Simulation summary

Compound & Symmetry & Case & Method & Remark & Result & measured \\
\hline
Ba$_{2}$SrY$_{3}$Ag$_{3}$Ga$_{3}$ & Imm2, #44 & - & SevenNet-0 (machine-learned potential) & - & minimum optical phonon frequency ω$_{min}$ at the Γ point (imaginary modes negative) 25.30 cm-1 & - \\
HfZr$_{2}$Mg$_{3}$ & I4/mmm, #139 & -1% (110) biaxial strain & GGA-PBEsol & - & average volume per atom 20.9 Å^3/atom & - \\
In$_{5}$AlN$_{4}$Sb$_{2}$ & P3m1, #156 & - & r2SCAN+SOC & - & ΔH$_{f}$ -0.15 eV/atom & - \\
SnAu$_{2}$SbBi$_{2}$ & Cm, #8 & - & r²SCAN & doubtful: it includes the strain energy of another functional's geometry & ΔH$_{f}$ 0.03 eV/atom & - \\
GeO$_{2}$ & P2$_{1}$/c, #14 & - & CHGNet 0.3.0+D3(BJ) (machine-learned potential) & - & average volume per atom 16.9 Å^3/atom & GeO2 (P42/mnm): volume = 9.21 Å³/atom (diffraction) \\
Sr2Pd3CuBi4 & P-4m2 & - & r2SCAN+SOC & doubtful: it includes the strain energy of another functional's geometry & ΔH$_{f}$ -0.51 eV/atom & - \\
ScPb$_{2}$TaO$_{6}$ & P2$_{1}$/c, #14 & P = 6 GPa & BEEF-vdW & - & theoretical minimum direct energy gap 2.785 eV & - \\
HgCN$_{2}$ & P2$_{1}$/c, #14 & -1.5% (001) biaxial strain, out-of-plane dimension fixed & r2SCAN+rVV10 & - & mean nearest-neighbor separation 1.443 Å; distance from mercury to the closest atom in its first coordination shell 2.111 Å; distance from mercury to the furthest atom in its first coordination sphere 2.119 Å & - \\
Ir$_{7}$Ag & Fm$\bar{3}$m, #225 & - & GGA-PBEsol & - & minimum optical phonon frequency ω$_{min}$ at the Γ point (imaginary modes negative) 65.05 cm-1 & - \\
Al2TiO5 & Pnnm & +3% biaxial strain in the (010) plane & HSE & - & distance from titanium to the furthest atom in its first coordination sphere 1.831 Å; out-of-plane strain ε$_{⊥}$ for the (010) orientation -2.367 % & - \\
CdSiH$_{6}$ & R$\bar{3}$, #148 & - & MS2 & - & ΔH$_{f}$ 0.17 eV/atom & - \\
Rh2Al2Si & P-3m1 & - & MACE-MPA-0 (machine-learned potential) & - & minimum optical phonon frequency ω$_{min}$ at the Γ point (imaginary modes negative) 158.4 cm-1 & - \\